crystal & symmetry & case & theory & remark & result & experiment \\
\hline
orthorhombic SrPbCuO$_3$ & Imm2 & under 10 GPa pressure & r2SCAN & - & density of states within about 0.2 eV of the Fermi energy 0.119 states/eV per atom & - \\
orthorhombic LaScO$_3$ & Pnma & biaxial ε$_∥$ = -2%, (001) plane & PBEsol & - & electron band mass 1.14 mₑ & - \\
rhombohedral Pb$_2$NCl & R-3m & - & LDA & without LO-TO splitting & highest Γ-point phonon frequency 334 cm-1 & - \\
monoclinic W$_3$MoSi$_8$ & P2/m & - & PBEsol & - & density of states within about 0.4 eV of the Fermi energy 0.128 states/eV per atom & - \\
trigonal CaZn$_2$N$_2$ & P-3m1 & - & PBEsol & - & mean atomic volume 12 Å3/atom & - \\
tetragonal Y$_2$PdInSn$_4$ & P4/mmm & - & PBE & - & mean atomic volume 25 Å3/atom & - \\
cubic Be$_4$TeO$_7$ & F-43m & biaxial ε$_∥$ = -1%, (111) plane & HSE06@PBE & - & theoretical minimum direct band gap 3.403 eV & - \\
orthorhombic Mn$_2$TaNbO$_7$ & Cmc2$_1$ & - & PBE+U & - & mean atomic volume 13 Å3/atom & - \\
orthorhombic CdSn$_5$O$_6$ & Cmm2 & - & rVV10 & - & lattice constant a 5.505 Å; lattice parameter b 16.40 Å; c 4.821 Å; crystallographic density D$_x$ 6.120 g/cc; mean nearest-neighbour (NN) spacing 2.230 Å & - \\
tetragonal VWO$_5$ & I4mm & - & PET-OMat-S (machine-learned potential) & - & mean atomic volume 18 Å3/atom & - \\
rhombohedral CePrH$_4$ & R-3m & - & PET-OMat-S (machine-learned potential) & - & formation energy from the elements -0.6 eV/atom & - \\
orthorhombic Sn$_2$MnO$_4$ & Fmmm & - & PBE & doubtful: it includes the strain energy of another functional's geometry & formation energy from the elements -1.2 eV/atom & - \\
tetragonal W$_2$FeB$_2$ & P4/mbm & - & PBE & - & highest spin magnetic moment among all atomic sites 1.610 Bohr magnetons & - \\
wurtzite InAs & P6$_3$mc & - & LDA & doubtful & elastic modulus C$_{44}$ 22.20 GPa; Voigt-Reuss-Hill Poisson ratio ν$_{VRH}$ 0.308; empirical-model Hv 3.955 GPa; longitudinal wave velocity of the polycrystalline aggregate 4.067 km/s; isotropic aggregate V$_S$ 2.143 km/s; Debye temperature derived from elastic moduli 236.0 K & InAs (F-43m): Poisson's ratio 0.3, nanoindentation hardness 5 GPa, longitudinal speed of sound 4.35 km/s, transverse speed of sound 2.35 km/s; InAs (sphalerite, F-43m): Debye temperature 249 K \\
GeBi2Te4 & - & sheet, +1.5% biaxial strain in its plane & PBE & doubtful & ionisation energy 4.7 eV & - \\
hexagonal InTe & P6$_3$/mmc & [11-20] axis strained uniaxially by +1.5% & PBE0 & - & theoretical energy gap 1.3 eV & InTe (P63/mmc): band gap 2.1 eV (film, 1 layer, scanning tunnelling spectroscopy) \\
Ti2NbVO8 & Cmm2 & +2.4% uniaxial strain along [010] & PBE & - & longest center-to-vertex distance in the O coordination polyhedron 2.129 Å; average transverse strain -0.232 % & - \\
tetragonal In$_4$SbAs$_2$P & P-42m & biaxial ε$_∥$ = -3%, (110) plane & HSE06 & - & theoretical energy gap 0.4 eV & - \\
W2NbMoGe2Si6 & Pm & -2% biaxial strain in the (001) plane & r²SCAN+rVV10 & - & density of states within about 0.4 eV of the Fermi energy 0.208 states/eV per atom & - \\
rhombohedral Y$_3$Sc$_2$N$_5$ & R-3m & - & PBEsol & without LO-TO splitting & highest Γ-point phonon frequency 588 cm-1 & - \\
trigonal Ge$_2$Ga$_2$O$_5$ & P-3m1 & under 1 GPa pressure & LDA & - & theoretical energy gap 0.7 eV & - \\
As2 Nd1 Pd2 & I4/mmm, no. 139 & - & revTPSS & - & magnetic moment per atom 0.7 μ_B/atom & - \\
Cd2HgSeTe2 & P3m1 & - & revPBE+D3(BJ) & - & formation energy from the elements -0.2 eV/atom & - \\
AlB3N4 & Imm2 & - & PBE+D3(BJ) & - & lattice constant a 2.638 Å; lattice parameter b 13.25 Å; c 4.705 Å; crystallographic density D$_x$ 2.330 g/cc; mean nearest-neighbour (NN) spacing 1.499 Å; shortest N–neighbor distance in the first coordination shell 1.366 Å & - \\